First-principles data

* LiCuO₂ (#156): PET-OMat-S (machine-learned potential) V/N 9.7 Å³ per atom
* Hf2Zr2CN3 (R-3m), -1.5% biaxial strain in the (0001) plane: PET-OMat-S (machine-learned potential) V/N 11.9 Å³ per atom
* PtTa₄C₄Sn (#156): LAK near-Fermi-level density of states (DOS, window half-width ≈ 0.2 eV) 0.537 states/eV per atom
* LuBa₂Cu₃O₆ (#123), +2.4% strain applied along the [001] axis: DFT (PBE) V/N 15.3 Å³ per atom; vs expt.: unstrained LuBa2Cu3O6 (P4/mmm): volume = 14.55 Å³/atom (diffraction)
* ordered W₀.₇₅Mo₀.₂₅Se₂ (#25), (010) biaxial strain, ε_∥ = +4.5%, ε_⊥ = 0: GFN1-xTB (tight binding) electron effective mass 0.80 m_0
* Zr3O (R32): DFT-LDA (remark: doubtful: it includes the strain energy of another functional's geometry) ΔE (vs. R-3c phase) -0.29 meV atom⁻¹
* MnFeCo₂Ni₄ (#25), (010) biaxial strain, ε_∥ = +1%, ε_⊥ = 0: DFT (PBE) calculated bandgap 0.00 eV
* α-quartz SiO2 (P3221), -1% biaxial strain in the (0001) plane: WC calculated direct gap E_g,dir 6.249 eV; vs expt.: unstrained SiO2 (P42/mnm): optical gap = 8.75 eV (single crystal, 290 K, optical absorption threshold)
* rock-salt silicon carbide (#225): DFT (PBEsol) unit-cell parameter a 4.037 angstrom, mass density 4.049 g cm⁻³, mean NN distance 2.018 angstrom; vs expt.: SiC (hexagonal, P63mc): density = 3.16 g/cm³
* Sc2InAlO6 (P-6m2): TPSS calculated direct gap E_g,dir 2.904 eV
* ThDy (#221): DFT (PBEsol) (remark: not the ground state) V/N 29.6 Å³ per atom
* Zr2SeTe3 (P3m1), +2.4% uniaxial strain along [1-100], other dimensions held: rVV10 near-Fermi-level density of states (DOS, window half-width ≈ 0.4 eV) 0.414 states/eV per atom, strain energy per atom 4.485 meV atom⁻¹, σ (uniaxial, tension positive) 1.902 GPa
* La3Si2 (P4/mbm), at 1 GPa: DFT-LDA V/N 25.8 Å³ per atom
* GeBi2S2Te2, sheet, +1.6% uniaxial strain in its plane, at right angles to a shortest lattice vector: DFT (PBEsol) lowest q = 0 optical phonon frequency ν_opt (minus sign if imaginary) 36.76 cm⁻¹
* Fe₂Mn (#139): LAK (remark: doubtful: it relaxed to a cell whose proportions differ from the given one's by over 8%) near-Fermi-level density of states (DOS, window half-width ≈ 0.2 eV) 0.747 states/eV per atom, average Fermi velocity 4.094 10⁵ m/s, spin polarization ratio near the Fermi energy -63.36 %, largest atomic spin magnetic moment 3.723 μB
* VReSe₄ (#187): r2SCAN+rVV10 net magnetic moment μ 0.24 Bohr magnetons per atom
* cubic perovskite lanthanum aluminate, +1.5% strain applied along the [110] axis: DFT (PBE) electron effective mass 0.57 m_0
* HfW (#65): r2SCAN meta-GGA lowest q = 0 optical phonon frequency ν_opt (minus sign if imaginary) 89.12 cm⁻¹
* rock-salt sodium fluoride (#225), +2% strain applied along the [110] axis: DFT (PBE) (remark: without LO-TO splitting) highest Γ-point phonon frequency 234 cm⁻¹; vs expt.: unstrained NaF (Fm-3m): highest zone-centre phonon = 250.5 cm⁻¹
* Al₄PN₃ (#8): DFT (PBEsol) G_Hill 77.05 GPa, aggregate Young's modulus Y (VRH) 197.6 GPa, Poisson's ratio (Hill) 0.282, Vickers hardness H_V from an empirical formula 11.63 GPa, polycrystalline longitudinal elastic wave velocity v_l 9.229 km/s
* ordered HgS₀.₅Se₀.₅ (#156): DFT (PBEsol) (remark: doubtful) formation enthalpy -0.18 eV atom⁻¹
* Pb₃CdSeTe₃ (#47), -2.4% strain applied along the [010] axis: DFT (PBEsol) (remark: without LO-TO splitting) highest Γ-point phonon frequency 123 cm⁻¹
* IrCoNiSi₆ (#107): DFT (PBE) V/N 13.9 Å³ per atom
* Ca6ZnCoTi2O12 (R32): DFT (PBEsol) mass density 4.203 g cm⁻³, mean NN distance 2.064 angstrom, unit-cell parameter a 9.210 angstrom, lattice constant c 10.53 angstrom, mean Zn-site bond distance (CN = 6) 2.166 angstrom